First-principles data

- Na2Li2SrP2 in R-3m: PET-OMAD-S (machine-learned potential) (remark: without LO-TO splitting) top optical phonon 378 cm⁻¹
- Au2N2C2SO in Pm, monoclinic: rVV10 mean electron mass 0.84 electron masses
- RuCs2O2Cl4 in I4/mmm, tetragonal: LDA mean electron mass 6.22 electron masses
- AuCsC2 in P4/mmm, tetragonal: r2SCAN computed smallest direct gap 2.056 eV
- rhombohedral KIO3: HSE06 volume 18.4 Å³ per atom [experiment: KIO3 (P1): volume = 17.78 Å³/atom (diffraction)]
- NaCoO2 in P4/nmm: r2SCAN (remark: not the ground state) net moment 1.00 μB per atom
- PdKNa2Cl5F in Cm, monoclinic: PBEsol computed band gap 0.00 eV
- SnThTl2S4 in P2/m, monoclinic: HSE06 computed band gap 1.41 eV
- Al4NSb3 in I-42m, tetragonal: HSE03+SOC computed smallest direct gap 0.641 eV
- Al4La in I4/mmm, tetragonal: PBEsol bulk modulus 75 GPa
- NiAuPb2 in P-3m1, -3.6% biaxial strain in the (10-10) plane: PET-MAD-S 1.6 (machine-learned potential) (remark: without LO-TO splitting) top optical phonon 240 cm⁻¹
- Sc3S4 in C2/m, monoclinic: HSE06 energy of formation -2.17 eV per atom